With MACE-MPA-0 (machine-learned potential), we obtain for W₂Ta₅CN₆ (P3m1, #156) a ΔEf of -0.70 eV/atom.
Calculations on HfTi₂CN₂ (P3̄m1, #164) with optB88-vdW (remark: doubtful: it includes the strain energy of another functional's geometry) yield a ΔEf of -1.80 eV/atom.
Calculations on Pd4Au3Sn2 (C2/m) with r2SCAN+SOC (remark: doubtful: it includes the strain energy of another functional's geometry) yield a ΔEf of -0.32 eV/atom.
With hybrid DFT (HSE06), we obtain for Pd₄Fe (I4/m, #87) a ΔEf of -0.30 eV/atom.
Calculations on BaRuZnP (P4/nmm) with PET-OMAD-S (machine-learned potential) yield a ΔEf of -0.61 eV/atom.
With vdW-DF-cx, we obtain for Ag₄Ti (I4/m, #87) (remark: doubtful: it includes the strain energy of another functional's geometry) a ΔEf of 0.02 eV/atom.
With hybrid DFT (HSE06), we obtain for Al₆NiRh₅ (Immm, #71) a ΔEf of -1.22 eV/atom.
Calculations on Mg₃Se₂S (Pm, #6) with MS1 yield a ΔEf of -1.43 eV/atom.
Calculations on Ba5SSe4 (Immm) with DFT (PBEsol) yield a ΔEf of -2.09 eV/atom.
With PET-OMat-S (machine-learned potential), we obtain for Hf6InN (R-3) a ΔEf of -0.50 eV/atom.
Measurements on Pt3Mg (Pm-3m) find a formation enthalpy of -178 kJ/mol (powder, 298 K, solution calorimetry in tin). With hybrid DFT (HSE06), we obtain for Pt₃Mg (Cmmm, #65) a ΔEf of -0.63 eV/atom.
With DFT (r2SCAN), we obtain for VWSi4 (P4/mmm) a ΔEf of -0.35 eV/atom.
With r2SCAN+D3(BJ), we obtain for Sn₂In₃Ca₃ (Cmcm, #63) (remark: doubtful: it includes the strain energy of another functional's geometry) a ΔEf of -0.56 eV/atom.
With MS-B86bl, we obtain for PdCaAs₂ (Cmcm, #63) (remark: doubtful: it includes the strain energy of another functional's geometry) a ΔEf of -0.77 eV/atom.
Calculations on Al₄Ir₅Hf (P4/mmm, #123) with DFT (PBEsol) yield a ΔEf of -0.94 eV/atom.
With DFT (PBEsol), we obtain for AlMn₃Nb₂ (P6₃/mmc, #194) a ΔEf of -0.25 eV/atom.
Calculations on Nb₆TaC₂N₅ (P6̄m2, #187) with DFT (PBEsol) yield a ΔEf of -1.04 eV/atom.
With DFT (PBEsol), we obtain for Cr2CoIrC (C2/m) a ΔEf of -0.08 eV/atom.
With MS1, we obtain for YInI6 (C2) (remark: doubtful: it includes the strain energy of another functional's geometry) a ΔEf of -1.11 eV/atom.
With DFT (PBEsol), we obtain for Tl₂CSe₂S (Cc, #9) a ΔEf of 0.06 eV/atom.
Calculations on Al₆N₅P (R3, #146) with PET-OMat-S+D3(BJ) (machine-learned potential) yield a ΔEf of -1.23 eV/atom.
With r2SCAN+SOC, we obtain for LuIrAl (P-62m) (remark: doubtful: it includes the strain energy of another functional's geometry) a ΔEf of -1.02 eV/atom.
With DFT-LDA, we obtain for Cu₃Ag₅ (C2/m, #12) (remark: doubtful: it includes the strain energy of another functional's geometry) a ΔEf of 0.10 eV/atom.
Calculations on ZnPt₅Mn₂ (Pbam, #55) with MACE-MPA-0 (machine-learned potential) yield a ΔEf of -0.45 eV/atom.
Calculations on AlAgS₂ (Pna2₁, #33) with hybrid DFT (HSE06) yield a ΔEf of -0.91 eV/atom.
Measurements on Rb2SnCl6 (Fm-3m) find a formation enthalpy of -1529 kJ/mol (powder, 298 K, solution calorimetry). Calculations on vacancy-ordered double perovskite Rb2SnCl6 (Fm-3m) with DFT (PBEsol) yield a ΔEf of -1.56 eV/atom.
With DFT (r2SCAN), we obtain for Cu2CoSiO5 (C2/m) a ΔEf of -1.56 eV/atom.
With DFT (PBEsol), we obtain for GaAl₃Cu₄O₈ (C2/m, #12) a ΔEf of -1.96 eV/atom.
With DFT (r2SCAN), we obtain for Na2Cu2ZrS4 (C2/m) a ΔEf of -1.24 eV/atom.
Calculations on CrRbSe₂ (R3̄m, #166) with PET-OMat-S (machine-learned potential) yield a ΔEf of -0.79 eV/atom.
Calculations on TaCo5Al4 (P4/mmm) with mBEEF (remark: doubtful: it includes the strain energy of another functional's geometry) yield a ΔEf of -0.60 eV/atom.
Calculations on HfSc₂Mg (R3̄m, #166) with hybrid DFT (HSE06) (remark: doubtful: it includes the strain energy of another functional's geometry) yield a ΔEf of 0.01 eV/atom.